Computed values

As measured, NdIr2 (Fd-3m) has a formation enthalpy of -203 kJ/mol (give or take 0.016, by direct synthesis calorimetry). According to MS-B86bl, C15 NdIr2 has a formation energy of -0.62 eV per atom.
According to PBEsol+DMFT, L12 FePd3 (space group Pm-3m) (+4.5% biaxial strain in the (110) plane, other dimensions held) has a largest lasting moment of a d shell in the paramagnet of 3.076 μB and a largest instantaneous moment of a d shell of 3.163 μB.
At the DFT (r2SCAN) level, Hf2CuSn (space group P4/mmm, #123) shows a formation energy of -0.19 eV per atom.
According to hybrid DFT (HSE06), In5AlP4Sb2 (space group P3m1) (remark: doubtful: it includes the strain energy of another functional's geometry) has a formation energy of -0.27 eV per atom.
In the lab, unstrained ZnO (zinc blende, F-43m) shows a band gap of 3.27 eV. At the r²SCAN0 level, zincblende ZnO (-0.8% equibiaxial strain in (110)) shows a calculated band gap of 3.38 eV.
At the SevenNet-0 (machine-learned potential) level, ZrIrCu (space group Cmcm) (at 15 GPa) shows a lowest optical phonon at the zone centre (negative if imaginary) of 68.60 cm⁻¹.
Measurements on CaF2 (Fm-3m) find a band gap of 12.0 eV (approximate value). According to B3PW91, orthorhombic CaF2 has a calculated band gap of 10.21 eV.
At the MACE-MPA-0 (machine-learned potential) level, Sc2MgSi2 (space group P4/mbm, #127) shows a bulk modulus of 92 GPa.
According to DFT-PBEsol, YGaF6 (space group Fm-3m, #225) (+2% equibiaxial strain in (001)) (remark: without LO-TO splitting) has a highest zone-center phonon of 607 cm⁻¹.
According to hybrid DFT (HSE06), AlSbO2 (space group C2/m, #12) has a calculated band gap of 0.00 eV.
According to MS2, LaCoH6 (space group R-3m, #166) (-1% equibiaxial strain in (0001)) has an energy relative to the unstrained cell of 1.086 meV/atom and a mean in-plane stress, positive in tension of -1.985 GPa.
According to rVV10, ZrCl3Br (space group Pmn21) (on the lattice of SnCl3Br) (remark: without LO-TO splitting) has a highest zone-center phonon of 401 cm⁻¹.
At the DFT-PBEsol level, PdIn2F6 (space group Fm-3m, #225) (remark: without LO-TO splitting) shows a highest zone-center phonon of 582 cm⁻¹.
According to HISS, Sr2LaBiO6 (space group R-3, #148) has a volume of 15.8 Å³ per atom.
At the TASK level, thortveitite (Sc2Si2O7) (space group C2/m) shows a calculated smallest direct gap of 5.949 eV.
At the r²SCAN+D3(BJ) level, Hf2SiS6 (space group P-31m) shows a hole mass (harmonic mean over directions) of 0.797 m_e, a highest zone-centre vibration of the computed cell of 396.9 cm⁻¹ and an energy of mixing from SiS2 and HfS2 in the P-3m1 structure of 93.45 meV/atom.
According to hybrid DFT (HSE06), In3Al2N5 (space group I-4m2, #119) has a formation energy of -0.48 eV per atom.
According to PBEsol on HSE06 bands with spin–orbit coupling, chalcopyrite AgInS2 (space group I-42d, #122) has a hole mobility at 300 K (in the basal plane) of 31.68 cm²/(V s), a hole mobility at 300 K (along c) of 53.41 cm²/(V s), a hole mobility at 300 K (in the strained plane, on average) of 31.68 cm²/(V s) and a hole mobility at 300 K (normal to the strained plane) of 53.41 cm²/(V s).
At the hybrid DFT (HSE06) level, InAlSb2 (space group P-4m2, #115) shows a calculated band gap of 1.15 eV.
At the DFT-PBEsol level, CaCd3Al (space group I4mm, #107) (pressurized to 2 GPa) shows a density of states within about 0.2 eV of the Fermi level of 0.466 states/eV per atom.
According to DFT (LDA), LaRhH6 (space group R-3m) has a formation energy of -0.62 eV per atom.
At the hybrid DFT (HSE06) level, Mn2YBiO6 (space group R3, #146) shows a magnetic moment of 0.80 μB per atom.
According to DFT-PBEsol, Ba2La4SO7 (space group R3m, #160) (+3% equibiaxial strain in (0001)) has a calculated smallest direct gap of 3.430 eV.
At the EAM (force field) level, TaMo8 (space group I4/mmm) (at 4.5 GPa) shows a volume of 15.6 Å³ per atom.